Computed values

When a sheet of In4Se3S (Pm) (2 layers) is calculated with r2SCAN+rVV10 (remark: doubtful), the conduction band minimum below the vacuum level is 4.54 eV.

When a Na atom occupying a Bi lattice site in tetradymite-type Bi$_{2}$Te$_{2}$Se (sublattice concentration 1/14) is calculated with DD-RSH-CAM, the theoretical widest gap in the density of states around E$_{F}$ is 0.610 eV and the theoretical HOMO-LUMO energy gap ΔE$_{HL}$ is 0.000 eV. In experiments on undoped Bi2Te2Se (tetradymite, rhombohedral, R-3m), the band gap is 0.26 eV (powder, 300 K, diffuse reflectance FT-IR).